Compound  Space group  System  Functional  Remark  Result  measured
RbH8InN4  P4/n  -0.75% biaxial strain in the (001) plane  PBE0@PBE  -  theoretical minimum direct band gap 4.787 eV  -
scacchite (MnCl2)  R-3m  -  LDA  not the ground state  bulk elastic modulus 32 GPa  bulk modulus 17.8 GPa
cubic B<sub>3</sub>AlN<sub>4</sub>  P-43m, no. 215  -  PBEsol  without LO-TO splitting  highest optical phonon frequency at Γ 1019 cm⁻¹  -
rock-salt MgO  -  under uniaxial strain of +0.75% in the [110] direction  PBE  -  static k value 10.9  unstrained MgO (Fm-3m): static permittivity 9.65
trigonal Pb<sub>4</sub>CdSnTe<sub>6</sub>  P-3m1, no. 164  -  PBEsol  doubtful  CBM effective mass 0.13 m0  -
wurtzite AlAs  P63mc  -  GW (G0W0@LDA)  -  theoretical band gap E<sub>g</sub> 2.18 eV  AlAs (F-43m): band gap 2.2 eV (0 K)
Zr2Si3C2Ge3  R3m  -  SCAN  -  density of states within about 0.2 eV of the Fermi energy 0.534 states/eV per atom  -
monoclinic HfZr<sub>4</sub>TiN<sub>6</sub>  Cm, no. 8  -  PBE  -  atomic volume 11.7 Å3/atom  -
tetragonal AgScSe<sub>2</sub>  I4<sub>1</sub>/amd, no. 141  under uniaxial strain of +2% in the [110] direction  PBE  -  mean strain normal to the load axis -0.952 %  -
trigonal MgCdZn<sub>2</sub>S<sub>4</sub>  P3m1, no. 156  -  PBEsol  -  Debye temperature from elastic constants 297.8 K  -
rhombohedral Rb<sub>2</sub>Ni<sub>3</sub>TiF<sub>12</sub>  R-3m, no. 166  -  PBE+U  -  atomic volume 15.9 Å3/atom  -
cubic CoCu  Pm-3m, no. 221  -  vdW-DF-C09  doubtful: it includes the strain energy of another functional's geometry  energy per atom referenced to the P2/m structure 127.3 meV/atom  -
rhombohedral TaNb<sub>3</sub>N<sub>4</sub>  R-3m, no. 166  P = 4.5 GPa  PBEsol  -  density of states within about 0.2 eV of the Fermi energy 0.432 states/eV per atom  -
trigonal TaNbN<sub>2</sub>  P3m1, no. 156  P = 10 GPa  revTPSS  -  density of states within about 0.4 eV of the Fermi energy 0.287 states/eV per atom  -
trigonal SnPF  P3m1, no. 156  -  PBE+D3(BJ)  -  theoretical band gap E<sub>g</sub> 0.51 eV  -
rhombohedral TiWZrC<sub>2</sub>  R3m, no. 160  -  PET-OMat-S (machine-learned potential)  -  bulk elastic modulus 209 GPa  -
tetragonal SnZnO<sub>2</sub>  P4mm, no. 99  -  PBE+D3(BJ)  doubtful  CBM effective mass 0.32 m0  -
orthorhombic Li<sub>3</sub>VO<sub>4</sub>  Pmn2<sub>1</sub>, no. 31  +0.75% isotropic strain within the (001) plane  GLLB-SC  -  theoretical band gap E<sub>g</sub> 6.01 eV  unstrained Li3VO4 (Pmn21): optical gap 3.87 eV (single crystal, UV-visible transmission edge)
hcp Co  P63/mmc  at 10 GPa  PET-OMat-S (machine-learned potential)  -  softest optical mode frequency at q = 0 (negative if unstable) 218.3 cm⁻¹  -
rhombohedral Pb<sub>4</sub>S<sub>3</sub>Se  R-3m, no. 166  -  MS2  -  theoretical minimum direct band gap 0.569 eV  -
V3Mo2N5  R-3m  -  PET-OMat-S (machine-learned potential)  -  ΔH<sub>f</sub> -0.70 eV per atom  -
cubic V<sub>2</sub>MoRu  Fm-3m, no. 225  P = 1.5 GPa  PBEsol  -  atomic volume 13.4 Å3/atom  -
tetragonal Rb<sub>3</sub>NbO<sub>8</sub>  I-42m, no. 121  at the lattice parameters of K<sub>3</sub>NbO<sub>8</sub>  PBEsol  -  CBM effective mass 1.84 m0  -
rhombohedral Bi<sub>2</sub>Te<sub>2</sub>S  R3m, no. 160  -  PBE+D3(BJ)  -  atomic volume 30.6 Å3/atom  Bi2Te2S (R-3m): volume 32.29 Å³/atom (diffraction)
monoclinic Sc<sub>2</sub>TaNbO<sub>8</sub>  C2, no. 5  -  MACE-MPA-0 (machine-learned potential)  -  atomic volume 12.1 Å3/atom  -
VCoSi  F-43m  -  r2SCAN  doubtful  hole conductivity effective mass (directional harmonic mean) 0.723 m0  -
Al2SeS  R3m  -  PBE+D3(BJ)  -  atomic volume 23.0 Å3/atom  -
tetragonal BaCaMn<sub>2</sub>O<sub>6</sub>  P4/mmm, no. 123  -  PBE  not the ground state  atomic volume 11.6 Å3/atom  -
orthorhombic Ti<sub>3</sub>PtPd<sub>2</sub>Ge<sub>3</sub>  Amm2, no. 38  -  PBE  -  density of states within about 0.2 eV of the Fermi energy 0.529 states/eV per atom  -
Ga2AlP3  Imm2  +2.25% shear strain between [001] and [100]  HSE06@PBE  -  theoretical minimum direct band gap 2.721 eV  -
tetragonal CsInClBr  P4mm, no. 99  -  GW (G0W0@PBE)  -  theoretical band gap E<sub>g</sub> 4.11 eV  -
orthorhombic NaHZnSiO<sub>4</sub>  P2<sub>1</sub>2<sub>1</sub>2<sub>1</sub>, no. 19  +1.5% isotropic strain within the (100) plane  PBEsol  -  lattice parameter along the a axis 5.111 Å; b lattice parameter 7.774 Å; c 9.475 Å; calculated density 3.201 g cm⁻³; average nearest-neighbour interatomic distance 1.609 Å; shortest Na–neighbor distance in the first coordination shell 2.447 Å  -